Simulation summary

Q: What does DFT-r2SCAN give for BaMgZnAl2 (#44)?
A: The V/N is 24.5 Å³ per atom.

Q: What does r2SCAN+rVV10 give for C5H8Cl8N6O4P6 (P-1)?
A: The V/N is 15.0 Å³ per atom.
Experimentally, it has a volume of 15.34 Å³/atom (120 K, diffraction).